Simulation summary

compound, symmetry, case, functional, calculated band gap E_g [eV], measured
LiFePO4, Pnma, on the r2SCAN+U structure, CAM-B3LYP, 7.66, -
EuGa2Se4, Fddd, after r2SCAN+rVV10 structural relaxation, "r2SCAN+U, with Eu²⁺ and U = 5 eV", 1.99, -
thallium vanadium sulfide, I-43m, -, PBE+D3, 1.89, band gap = 1.8 eV
Tl2TeBr6, P4/mnc, -, r2SCAN0, 3.52, optical gap = 2.06 eV (optical)
rocksalt ytterbium monosulfide, Fm-3m, -, LAK, 0.00, band gap = 1.3 eV
β-B2HfO5, -, -, HSEsol, 6.25, -
PtSe2, P-3m1, on the r2SCAN structure, DD-r2SCANH with spin-orbit coupling, 0.80, "PtSe2 (1T, P-3m1): band gap = 0.62 eV (film, bilayer, scanning tunneling spectroscopy)"
BiTeCl, P63mc, -, revPBE+D3, 1.22, "band gap = 0.7 eV (polar hexagonal layered, optical spectroscopy)"
dicopper tin trisulfide, Cc, -, r2SCANh, 0.55, -
Bi4Pb7Se13, C2/m, after r2SCAN+rVV10 structural relaxation, r2SCAN0, 1.72, band gap = 0.29 eV (monoclinic)
Mn15Si26, I-42d, -, vdW-DF-cx, 0.00, "band gap = 0.7 eV (single crystal, thermal gap, extrapolated to 0 K, corrected for MnSi precipitates, resistivity vs temperature)"
cadmium tin phosphide chalcopyrite, -, after r2SCAN+rVV10 structural relaxation, CAM-B3LYP, 3.50, "band gap = 1.17 eV (chalcopyrite, 298 K, direct)"